DFT results

[r²SCAN+rVV10] Ca-La-Pt compound Ca8LaPt6 (R-3): degree of elongation of the equilibrium particle shape = 1, ECS flatness = 1.24, Wulff area fraction of the main facet family = 29 %, surface energy weighted by Wulff facet area fractions = 0.87 J/m^2, energy of formation of a 5 nm nanocrystal = -0.685 eV atom⁻¹, equilibrium crystal shape (ECS) sphericity Ψ = 0.92
[HSE06] silver copper rhenium chloride AgCuReCl6 (R3): calculated minimum vertical gap between the valence and conduction bands = 2.38 eV, calculated E_gap with SO coupling = 2.15 eV
[PBEsol] mercury tin selenide HgSn12Se24 (R-3): shear modulus G = 12 GPa, modulus of elasticity = 30 GPa
[G₀W₀@r²SCAN] CsGaS2-mC16: calculated difference between the direct and fundamental G0W0 band gaps without excitonic effects = 0.05 eV
[r2SCAN] bismuth rhodium sulfide BiRhS (P2_1/c): net magnetic moment μ = 0.00 μ_B/atom
[r2SCAN] scandium zirconium nitride Sc13Zr2N16 (I4/mmm) (remark: the magnetic order is undecided): net magnetic moment μ = 0.03 μ_B/atom
[vdW-DF-cx] trigonal GST-147: net magnetic moment μ = 0.00 μ_B/atom
[r2SCAN] Ni3Mn2Mo3N8 (Cm): net magnetic moment μ = 0.00 μ_B/atom
[rev-vdW-DF2] As2Ge4Te7 (R3m): crystallographic density Dx = 6.16 g/cm3, E_hull (compound itself excluded from the hull) = 32 meV/atom [lab value: As2Ge4Te7 (trigonal, R-3m): density = 6.3 g/cm³ (X-ray density)]
[r²SCAN+rVV10] FS7Se8Si7W (P1): crystallographic density Dx = 3.57 g/cm3, E_hull (compound itself excluded from the hull) = 176 meV/atom, cohesion energy = 4.18 eV atom⁻¹
[r2SCAN] tantalum technetium germanide Ta11TcGe24 (C222): shear modulus G = 118 GPa, modulus of elasticity = 285 GPa
[an estimate of Ce³⁺'s light (r²SCAN+U ΔSCF and a learned potential's force constants, scaled to measurement)] Rb3Ca2NbO6 (C2/m): estimated Ce³⁺ 5d→4f emission energy = 1.70 eV
[r2SCAN] Zn3As2O6 (Pbam): mean atomic volume = 15.7 Å^3/atom [lab value: volume = 15.58 Å³/atom (diffraction)]
[optB86b-vdW] Ga3STe2 (Cm): crystallographic density Dx = 4.95 g/cm3, E_hull (compound itself excluded from the hull) = 18 meV/atom
[HSE06] CaF8LiNaZr (I-4): calculated minimum vertical gap between the valence and conduction bands = 8.62 eV, crystallographic density Dx = 3.47 g/cm3, E_hull (compound itself excluded from the hull) = 21 meV/atom
[r2SCAN] hafnium nitride Hf15N16 (Im-3m): compression modulus = 266 GPa